First-principles data

Measurements on LaYO3 (Pnma) find a static permittivity of 29 (film, La2O3 and Y2O3 combined 1:1).
Task: estimate the r²SCAN result for LaYO₃ in #161.
Answer: total (electronic + ionic) dielectric constant 20.1

Experimentally, YCuSi (P63/mmc) has a volume of 18.49 Å³/atom (diffraction).
Task: estimate the r²SCAN result for YCuSi in #194.
Answer: volume 18.6 Å³/atom

Task: estimate the r2SCAN+rVV10 result for Li₃LaBi₂ in #164.
Answer: incompressibility 40 GPa

Task: estimate the r²SCAN result for petříčekite (CuSe₂).
Answer: net magnetic moment μ 0.00 Bohr magnetons per atom